DFT results

CeGa2O6Pb (R32, No. 155), keeping the CePbAl2O6 lattice by DFT (PBE) => calculated band gap 0.42 eV
Na5Cl4Br (R-3m) by DFT-LDA => calculated band gap 4.11 eV
Re3B (Cmcm), at 8 GPa by PBE+rVV10L => calculated band gap 0.00 eV; vs measured: Re3B (Cmcm) at ambient pressure: band gap 0 eV (a metal, no gap)
C2SiZr (P63mc, No. 186), -2.25% axial strain in the [0001] direction by GW (G₀W₀@PBEsol) => calculated band gap 1.18 eV
Ti2Ag (I4/mmm), at 4.5 GPa by DFT-LDA => calculated band gap 0.00 eV
AlCo2Ni (P-6m2, No. 187) by LAK => calculated band gap 0.00 eV
WSSe (P-3m1), -1% biaxial strain in the (0001) plane by PBE+D3(BJ) => calculated band gap 0.25 eV; vs measured: WSSe (P3m1): optical gap 1.84 eV (film, 1 layer, photoluminescence band centre)
zincblende aluminum phosphide (F-43m, No. 216) by DFT (r2SCAN) => calculated band gap 1.92 eV; vs measured: band gap 2.43 eV (zinc blende, 298 K)
Ge3Si7Sn4 (R3m, No. 160), +3% (10-10) biaxial strain, out-of-plane dimension fixed by DFT (PBEsol) => calculated band gap 0.00 eV
CaCd2O4Zn (Cm, No. 8) by DFT (PBEsol) => calculated band gap 0.63 eV
KTaO3 (potassium tantalate) (Pm-3m, No. 221) by GW (G₀W₀@LDA) => calculated band gap 3.58 eV; vs measured: band gap 3.5 eV (perovskite, approximate)
SSeZr2 (Imm2, No. 44), keeping the Ti2SeS lattice by DFT-LDA => calculated band gap 0.00 eV